Sr2Pd2In (C2/c): theory against experiment

Volume: calculated: r2SCAN+rVV10 25.23 Å³/atom; DFT (r2SCAN) 25.7 Å³/atom; DFT-PBE 26.35 Å³/atom; SevenNet-0 (machine-learned potential) 26.43 Å³/atom; DFT (LDA) 23.94 Å³/atom; PET-OMat-S (machine-learned potential) 26.38 Å³/atom; DFT-PBEsol 24.85 Å³/atom; MACE-MPA-0 (machine-learned potential) 26.48 Å³/atom | expt.: 25.54 Å³/atom (diffraction)